First-principles data

Calculations on MgHg4S5 (space group I-4, no. 82) (+1.5% uniaxial strain along [110]) with HSE yield a calculated electronic band gap of 1.14 eV. With PBE0@PBE, we obtain for Al4Se3S (space group P3m1) (+3% biaxial strain in the (0001) plane, other dimensions held) a calculated electronic band gap of 2.53 eV. With GGA-PBEsol, we obtain for a sheet of TaMo3SeTe7 a calculated electronic band gap of 0.00 eV. Calculations on Ba2ScTaO6 (space group P4/mmm, no. 123) with GGA-PBEsol yield a calculated electronic band gap of 1.05 eV. Measurements on Ba2ScTaO6 (Fm-3m) find a band gap of 4.66 eV (powder, diffuse reflectance). Calculations on aluminum nitride (space group Fm-3m, no. 225) (-3% biaxial strain in the (001) plane, other dimensions held) with PBEsol+D3(BJ) yield a calculated electronic band gap of 4.75 eV. When unstrained AlN (adamantine, P63mc) is measured, the band gap is 6.2 eV (300 K). Calculations on CsRbPtCl6 (space group F-43m, no. 216) (at 2 GPa) with HSE06@PBE yield a calculated electronic band gap of 3.09 eV. With HSE, we obtain for tetragonal SrZrO3 (space group I4/mcm) a calculated electronic band gap of 5.18 eV. With optB88-vdW, we obtain for Ba2HgCuO4 (space group P4/mmm) (+2.4% biaxial strain in the (100) plane, other dimensions held) a calculated electronic band gap of 0.00 eV.